First-principles data

crystal, space group, case, method, remark, result, lab value
tetragonal Gd₂S₂Te, I4/mmm, -, PET-OMat-S (machine-learned potential), -, formation energy -1.65 eV/atom, -
RbScS2, P63/mmc, on the lattice of CsScS2, revM06, -, calculated smallest direct gap 4.474 eV, -
tetragonal HfZrO₄, P4̄m2, -1.2% biaxial strain parallel to (001), r2SCAN meta-GGA, doubtful, hole mass (harmonic mean over directions) 1.238 m_e, -
CuAu-ordered CuInS₂, -, -, r2SCAN meta-GGA, -, mean electron effective mass 0.08 m_e, CuInS2 (I-42d): electron mass 0.16 m_e